According to r2SCAN, rhombohedral ordered Sc0.5In0.5N (space group R3m, no. 160) has a theoretical band gap of 1.60 eV. According to HSE06@PBE, a two-dimensional crystal of SnPtS4 has a theoretical band gap of 2.10 eV. According to PBE0@PBE, hexagonal Li8GeO6 (space group P6_3cm, no. 185) has a theoretical band gap of 6.48 eV. At the GW (G₀W₀@PBE) level, tetragonal PbTiO3 (+3% biaxial strain in the (001) plane, other dimensions held) shows a theoretical band gap of 3.30 eV. At the PBE level, orthorhombic BaSi (space group Cmcm, no. 63) (+1.5% biaxial strain in the (001) plane) shows a theoretical band gap of 0.00 eV. According to PBE, MAX-phase Nb2CGa has a theoretical band gap of 0.00 eV. Measurements on Ba3In2O6 (I4/mmm) find a band gap of 2.8 eV (tetragonal, powder). According to PBEsol, tetragonal Ba3In2O6 (space group I4/mmm, no. 139) has a theoretical band gap of 0.92 eV. At the BLYP level, orthorhombic Cu6SnSb (space group Pmm2, no. 25) (-1.5% uniaxial strain along [001]) (remark: doubtful: it relaxed to a cell whose proportions differ from the given one's by over 8%) shows a theoretical band gap of 0.00 eV.